First-principles data

Task: estimate the r2SCAN result for Zr4IrZn (I422, no. 97).
Answer: resistivity times mean free path along worst axis 26.0 ×10⁻¹⁶ Ω m²

Q: What does r2SCAN give for Sr2PdAu3 (Pmm2, no. 25)?
A: The mean Bader charge (Sr) is 1.46 e, the mean Bader charge (Pd) is -0.66 e and the mean Bader charge (Au) is -0.75 e.

Task: estimate the r2SCAN result for K2NaTlO3 (P2_1/c, no. 14).
Answer: electrons per atom (filled shells, K 3p) 6.0, band centre from the valence band top (filled shells, K 3p) -12.49 eV, electrons per atom (filled shells, Tl 6s) 1.0, band centre from the valence band top (filled shells, Tl 6s) -5.08 eV, electrons per atom (filled shells, Tl 6p) 0.8 and band centre from the valence band top (filled shells, Tl 6p) -1.70 eV

Task: estimate the r2SCAN result for Mo4Cr2Zn3C3 (C2/c, no. 15).
Answer: magnetic moment 0.3 μB per atom

Q: What does r2SCAN give for BaCo4Ge6 (I-42m, no. 121) (remark: metallic, and in good metals electrons carry most of the heat)?
A: The bulk over shear modulus is 2.25, the longitudinal sound speed is 5.01 km/s, the transverse sound speed is 2.65 km/s, the mean sound speed is 2.96 km/s, the Debye temperature is 349 K and the minimum lattice thermal conductivity is 0.90 W/(m K).

Task: estimate the r2SCAN+rVV10 result for CsLaTeCl2 (Cmcm, no. 63).
Answer: electron density of states mass 1.2 m_e, effective density of conduction states at 300 K 3.4e+19 per cm³, distance to the next conduction band 1.51 eV, hole mass 11 m_e, hole density of states mass 11 m_e and effective density of valence states at 300 K 9.1e+20 per cm³

Q: What does r2SCAN give for Mg14InBi (P-6m2, no. 187)?
A: The states at Fermi level with spin-orbit coupling is 0.36 per eV per atom.

Q: What does r2SCAN give for Y2RuPd (P4/mmm, no. 123)?
A: The unscreened plasma energy of free electrons is 4.84 eV, the least unscreened plasma energy over polarisations is 4.76 eV, the lowest plasmon is 11.25 eV, the sunlight absorbed by an opaque piece is 41 %, the daylight through a 10 nm film is 31 % and the width of hyperbolic range is 0.00 eV.

Q: What does r2SCAN give for Hf2Ni21B6 (Fm-3m)?
A: The electrons per atom (filled shells, Hf 5d) is 3.1, the band centre from the Fermi level (filled shells, Hf 5d) is -3.26 eV, the electrons per atom (filled shells, Ni 3d) is 8.8, the band centre from the Fermi level (filled shells, Ni 3d) is -2.21 eV, the electrons per atom (filled shells, B 2p) is 2.8 and the band centre from the Fermi level (filled shells, B 2p) is -4.82 eV.

Task: estimate the r2SCAN result for AuSe2 (Pma2, no. 28).
Answer: mean Bader basin volume (Au) 23.2 Å³ and mean Bader basin volume (Se) 24.0 Å³

Task: estimate the r2SCAN + spin-orbit coupling result for C9H8O2S (P21).
Answer: valence spin splitting 0.00 meV and conduction spin splitting 0.00 meV

Task: estimate the r2SCAN+rVV10 result for ordered GeTe0.75Se0.25 (P2/c, no. 13).
Answer: band centre from the valence band top (filled shells, Te 5p) -3.33 eV, electrons per atom (filled shells, Se 4p) 4.3 and band centre from the valence band top (filled shells, Se 4p) -3.64 eV

Task: estimate the r2SCAN+U result for Ca2ScMoO6 (P2_1/c, no. 14).
Answer: bulk modulus 164 GPa

Experiment gives Cs2PdCl4 (P4/mmm) a volume of 36.76 Å³/atom (diffraction).
Task: estimate the r2SCAN+rVV10 result for Cs2PdCl4 (P4/mmm, no. 123).
Answer: volume 36 Å³ per atom

Q: What does r2SCAN give for Sr3Pd4In2 (C2/m, no. 12)?
A: The interband ε2 (3 eV) is 5.7 and the interband ε2 (5 eV) is 3.7.

Task: estimate the r2SCAN shifted to the HSE06 gap + spin-orbit coupling result for Tl(H2)(SH) (Pmc2_1, no. 26).
Answer: refractive index at 589 nm (along a) 2.47, refractive index at 589 nm (along b) 2.14 and refractive index at 589 nm (along c) 2.36